DFT results

compound  symmetry  system  functional  volume [Å³/atom]  expt.
TlI  Fm-3m  +1% biaxial strain in the (001) plane  WC  40.9  unstrained TlI (Pm-3m): volume = 36.99 Å³/atom (diffraction)
ordered Mg0.75Zn0.25Se  Cm, No. 8  -  SevenNet-l3i5 (machine-learned potential)  26.2  -
CaCu5-type Co5La  -  -  RPBE  14.9  volume = 14.96 Å³/atom (diffraction)
lead calcium oxide (PbCaO2)  P-6m2, No. 187  -  r2SCAN+D3(BJ)  15.5  -
ordered Sn0.25Ge0.75  P6_3mc, No. 186  -  DFT (LDA)  25.4  -
BiHfBaNaO6  P4_2/mmc, No. 131  -  SevenNet-0 (machine-learned potential)  14.8  -
yttrium tantalum oxide (YTaO4)  P-4m2, No. 115  under 6 GPa  AM05  11.0  YTaO4 (P2/c) at ambient pressure: volume = 12.21 Å³/atom (diffraction)
FeCoNi2B4  Pm  -3.6% uniaxial strain along [100]  SevenNet-l3i5 (machine-learned potential)  8.0  -
Zr3GeO8  I-42m  +1.6% biaxial strain in the (001) plane  DFT-PBEsol  11.1  unstrained Zr3GeO8 (I-42m): volume = 10.91 Å³/atom (diffraction)
tantalum niobium nitride (TaNb5N6)  P-62m, No. 189  +1.6% isotropic strain within the (0001) plane  CHGNet 0.3.0 (machine-learned potential)  10.9  -
scandium indium oxide (ScIn3O6)  R32, No. 155  R32 chemical order, 38% hetero-pairs  DFT-PBE  13.0  -
Ti  P6/mmm, No. 191  under 6 GPa  spline MEAM (force field)  16.5  Ti (P63/mmc) at ambient pressure: volume = 17.66 Å³/atom (diffraction)
zirconium tin platinum selenide (ZrSn2PtSe8)  C2/m, No. 12  -  WC  25.8  -
Sn2Pt2S7Se  Cm  -1% uniaxial strain along [010]  PET-OMAD-S (machine-learned potential)  22.1  -
LaIr3Si2  P6/mmm  -  DFT-PBEsol  16.5  -
Fe12Pt3Pd  I4/mmm  -  EAM (force field)  12.1  -
In4GaAs5  Imm2  -  DFT-r2SCAN  27.3  -
ordered In0.25Ga0.75P0.75As0.25  Cm, No. 8  -1% isotropic strain within the (001) plane  PET-OMat-S (machine-learned potential)  22.6  -
W3GeSi5  Fmm2, No. 42  under 7.5 GPa  DFT-PBEsol  13.2  -
Rb4PCl  P-6m2, No. 187  under 1 GPa  PET-OMat-S (machine-learned potential)  35.3  -
Pd-Co-Ga-Al compound PdCoGaAl  P4mm, No. 99  under 6 GPa  PET-OMat-S (machine-learned potential)  12.8  -
SnMo3S4Se4  Pmm2, No. 25  -  PBE+D3(BJ)  19.9  -
hafnium tin oxide (HfSnO4)  Cmmm, No. 65  +1% isotropic strain within the (001) plane  PET-OMat-S (machine-learned potential)  12.9  -
bismuth nickel aluminum oxide (Bi2NiAlO6)  R3, No. 146  -  PET-OMat-S (machine-learned potential)  12.2  -